Formula	Space group	Case	experiment	Functional	CBM depth below vacuum [eV]
orthorhombic AgCuS (silver copper sulfide)	Cmcm, No. 63	(100) surface, 3.9 Å thick film	-	DFT-PBE	2.95
rhombohedral ScAlO3 (scandium aluminum oxide)	R3c, No. 161	(11-20) surface, 5.1 Å thick film	-	DFT-PBE	2.60
rhombohedral ordered ZnSe0.5Te0.5	R3m, No. 160	(11-20) surface, 8.4 Å thick film	-	PBE0@PBE	3.20
tetragonal ordered InAs0.8Sb0.2	I-4m2, No. 119	(100) surface, 8.8 Å thick film	-	DFT-r2SCAN	3.94
monoclinic ordered Hf0.5Zr0.5SSe	Cm, No. 8	freestanding sheet, layer number N = 1	-	HSE06@PBE	4.71
tetragonal ordered Sn0.5Ge0.5Se0.5Te0.5	P4mm, No. 99	(110) surface, 8.9 Å thick film	-	DFT-PBEsol	4.03
K2Pb2PSb	P3m1	(11-20) surface, 8.9 Å film	-	HSE06@PBE	3.09
diamond (C)	-	(111) surface, slab thickness 6.2 Å, H-passivated	-	RPBE+D3	0.98
hexagonal WO3	P6/mmm	(11-20) surface, 12.3 Å film	WO3 (P21/c): electron affinity 6.4 eV	HSEsol	6.32
monoclinic SnGeSi	C2/m, No. 12	(001) surface, slab thickness 10.6 Å, H-passivated	-	DFT-PBEsol	3.85
tetragonal ordered Ge0.5Si0.5O2	I41md, No. 109	(110) surface, 8.6 Å thick film	-	DFT-PBE	5.34
monoclinic SbBr3	C2/m, No. 12	freestanding sheet, layer number N = 1	-	DFT-HSE06	4.07
MoSiC2	P63mc	(11-20) surface, 6.2 Å film	-	DFT-PBEsol	4.80
monoclinic MgBe3O4 (magnesium beryllium oxide)	Cm, No. 8	(010) surface, 4.3 Å thick film	-	HSE06@PBE	1.90
orthorhombic CdSb (cadmium antimonide)	Pbca, No. 61	(100) surface, 12.8 Å thick film	-	vdW-DF-cx	3.93
rhombohedral ordered AlP0.5As0.5	R3m, No. 160	(11-20) surface, 13.8 Å thick film	-	revPBE	4.48
InN	F-43m	(110) surface, 10.6 Å film	InN (P63mc): electron affinity 5.8 eV (approximate)	DFT-PBE	4.78
monoclinic ordered W0.5Mo0.5Te2	C2/m, No. 12	freestanding sheet, layer number N = 1	-	HSE06@PBE	3.26
InGaZnO4	R3m	(11-20) surface, 5.0 Å film	-	HSE06+D3(BJ)-ATM	4.21
alpha-GeSe	Pnma, No. 62	freestanding sheet, layer number N = 1	GeSe (Pnma): electron affinity 4.27 eV (ionisation energy less the band gap)	rev-vdW-DF2	3.55
orthorhombic Ca3NAs	Pnma, No. 62	(001) surface, 13.3 Å thick film	-	DFT-PBEsol	1.50
InGaAl2N4	I-4	(100) surface, 9.0 Å film	-	DFT-r2SCAN	4.31
WMoO4	Cm	sheet, 3 layers	-	PBEsol+U	5.62
delta-GaSe	P63mc	sheet, 1 layer	GaSe (phase not stated): electron affinity 3.35 eV	r2SCAN+D3(BJ)	3.62